| crystal | space group | method | result | lab value |
|---|---|---|---|---|
| CaB4O7 | P21/c | HSE06 | computed energy band gap 7.49 eV | - |
| MgB$_4$ | Pnma | HSE06 | E$_{form}$ -0.15 eV/atom | formation enthalpy -25.1 kcal/mol (298 K, high-temperature equilibrium) |
| Be | P6$_3$/mmc | r2SCANh | V/N 7.9 Å3/atom | volume 8.11 Å³/atom (diffraction) |
| 7M weberite Ca$_2$Ta$_2$O$_7$ | - | HSE06, corrected for spin-orbit coupling | computed energy band gap 4.81 eV | - |